Computed values

compound & space group & case & experiment & method & remark & result \\
\hline
beta-Si$_3$N$_4$ & P6$_3$/m & - & formation enthalpy -828 kJ/mol (powder, 298.15 K, fluorine combustion calorimetry) & PBE+D3(BJ) & - & formation energy -1.3 eV per atom \\
LuScTa2O8 & P2 & +1.5% uniaxial strain along [001] & - & SevenNet-0 (machine-learned potential) & - & volume 12 Å³ per atom \\
TaWCu6 & P4/mmm & - & - & PBEsol & - & formation energy 0.3 eV per atom \\
WCo$_7$ & Pmm2 & +1% (100) biaxial strain & - & PBE & - & density of states within about 0.2 eV of the Fermi level 1.095 states/eV per atom; spin polarisation near the Fermi level -35.68 %; largest spin moment on one atom 1.651 μB; energy relative to the unstrained cell 2.742 meV/atom; mean in-plane stress, positive in tension 3.673 GPa \\
rutile TiO$_2$ & - & -1% (001) biaxial strain & unstrained TiO2 (P42/mnm): volume 10.38 Å³/atom (diffraction) & r²SCAN+D3(BJ) & - & volume 10 Å³ per atom \\
Sc3NiBC3 & Cm & - & - & LDA & - & density of states within about 0.2 eV of the Fermi level 0.397 states/eV per atom \\
FeCo$_2$NiB$_4$ & Pm & -2% (010) biaxial strain & - & LDA & - & energy relative to the unstrained cell 10.54 meV/atom; mean in-plane stress, positive in tension -11.38 GPa \\
FeMn$_2$CSn & P4/mmm & - & - & revPBE & doubtful: it includes the strain energy of another functional's geometry & formation energy 0.1 eV per atom \\